CdNiO2 in R-3m; DFT (PBE); E_form: -0.75 eV per atom
gallium in Cmce, no. 64, (001) plane strained biaxially by -2.4%; RPBE+D3; atomic volume: 19.5 A^3/atom; vs experiment: unstrained Ga (Cmce): volume = 19.47 Å³/atom (diffraction)
Tl3CeF6 in Fm-3m, no. 225, at 1 gigapascals; DFT (PBEsol); atomic volume: 21.9 A^3/atom
cubic indium arsenide in F-43m, no. 216, (001) plane strained biaxially by -0.8%; r²SCAN+D3(BJ); atomic volume: 27.9 A^3/atom; vs experiment: unstrained InAs (F-43m): volume = 27.79 Å³/atom (diffraction)
SrLi2Ga in R-3m, no. 166; PET-OMat-S (machine-learned potential); modulus of rigidity (Hill average): 8.53 GPa; Young's modulus E in the Hill approximation: 22.43 GPa; stiffness matrix element C11: 46.04 GPa; stiffness matrix element C12: 23.77 GPa; stiffness matrix element C13: 5.78 GPa; stiffness matrix element C33: 29.86 GPa
Sr2NiTeO6 in I4/m, no. 87, [001] axis strained uniaxially by -1%; DFT (PBE) (remark: not the ground state); net magnetization: 0.20 μB/atom
zinc blende indium nitride; DFT (PBE); atomic volume: 16.1 A^3/atom; vs experiment: InN (P63mc): volume = 15.39 Å³/atom (diffraction)
CdGeBr6 in R3; PBE+D3(BJ) (remark: without LO-TO splitting); ω_max(Γ): 221 cm⁻¹
La2Co3Ge3Si2 in Ibam, no. 72; DFT (PBE); highest spin magnetic moment among all atomic sites: 0.580 Bohr magnetons
ScInTe3 in P3m1; PBE+D3(BJ) (remark: without LO-TO splitting); ω_max(Γ): 288 cm⁻¹
Ti4VCrC4 in C2/m, no. 12, (001) plane strained biaxially by -2.4%; r2SCAN meta-GGA; electronic density of states near the Fermi level (within about 0.2 eV): 0.502 states/eV per atom
Ti2WN3 in Immm, no. 71; DFT (PBEsol); atomic volume: 9.5 A^3/atom
rock salt zirconium nitride, [110] axis strained uniaxially by -2.4%; SevenNet-l3i5 (machine-learned potential) (remark: without LO-TO splitting); ω_max(Γ): 475 cm⁻¹
YMn4Ni5In2 in P4/mbm, no. 127; DFT (PBE); atomic volume: 14.9 A^3/atom
tin monoxide, two-dimensional crystal, uniaxial ε = +2% along the shortest lattice translation; PBE+D3(BJ); E(ε) − E(0): -0.137 meV per atom; σ_2D (uniaxial, tensile positive): -0.065 N/m
NiWS3Se in P3m1, no. 156, at 3 gigapascals; rev-vdW-DF2; a-axis lattice constant: 3.267 Å; unit cell dimension c: 10.89 Å; ρ: 6.886 g/cm3; avg. NN distance r_NN: 2.349 Å; average distance from the Ni site to its 6 nearest neighbors: 2.290 Å
ZrNb2N3 in P-3m1, no. 164; PW91; atomic volume: 11.2 A^3/atom
CsPt2Se3 in R-3m; DFT-LDA; average electron effective mass: 0.35 m_0
HgZn5S6 in P3m1; DFT (PBEsol); harmonic average of the effective mass of holes over crystal directions: 0.488 m_0
ordered Cd0.5Hg0.5Se in P3m1, no. 156, (0001) plane strained biaxially by -1%; r2SCAN meta-GGA; lattice strain Δd/d_0 of the (0001) planes: 0.903 %
LiCaIn2 in F-43m, no. 216; PET-MAD-S 1.6 (machine-learned potential) (remark: without LO-TO splitting); ω_max(Γ): 251 cm⁻¹
Mo2Ru3 in R-3m, no. 166, (10-10) plane strained biaxially by -2%; SevenNet-0 (machine-learned potential); atomic volume: 14.6 A^3/atom
rutile ruthenium dioxide, (001) plane strained biaxially by -1.2%; DFT (PBEsol); atomic volume: 10.1 A^3/atom; vs experiment: unstrained RuO2 (P42/mnm): volume = 10.45 Å³/atom (diffraction)
NiCdGe8 in C222, no. 21; PET-OMat-S (machine-learned potential); lowest zone-center optical phonon frequency (negative if imaginary): 24.31 cm⁻¹